First-principles data

According to r2SCAN+rVV10, with independent particles, CuPt-ordered In₂SbAs has an Im(ñ) of the film at 193 nm of 2.23 and a film refractive index at 193 nm of 0.93.
At the r2SCAN, from the optical spectrum level, rhombohedral Zr₄CN₃ (space group R3̄m) shows a ħω_p (Drude) of 7.00 eV.
As measured, Pr3TiSb5 (P63/mcm) has a volume of 26.33 Å³/atom (295 K, diffraction). At the DFT-r2SCAN level, hexagonal Pr₃TiSb₅ (space group P6₃/mcm) shows a V/N of 27.4 Å3/atom.
According to strained cells' levels (r2SCAN, without spin-orbit coupling), tetragonal MgCdTe₂ (space group P4̄m2) has a deformation potential Ξ of the conduction band of 4.0 eV.